DFT results

When NaCuSe in P4/nmm (+0.8% biaxial strain in the (110) plane) is calculated with PET-MAD-S 1.6+D3(BJ) (machine-learned potential) (remark: without LO-TO splitting), the highest zone-center phonon is 202 cm-1.

As measured, Ge0.25Si0.75 (diamond-type random alloy, Fd-3m) has a highest zone-centre phonon of 502 cm⁻¹ (film, 300 K, Raman scattering). When ordered Ge0.25Si0.75 in No. 42 ([001] axis strained uniaxially by -1.5%) is calculated with PBEsol (remark: without LO-TO splitting), the highest zone-center phonon is 502 cm-1.

When the niobium tungsten iridium oxide NbW2IrO8 in No. 65 is calculated with PET-OMAD-S (machine-learned potential) (remark: without LO-TO splitting), the highest zone-center phonon is 852 cm-1.

We ran MACE-MPA-0 (machine-learned potential) on the lanthanum gallium aluminum oxide La2GaAlO6 in No. 123 (remark: without LO-TO splitting) and found that its highest zone-center phonon is 649 cm-1.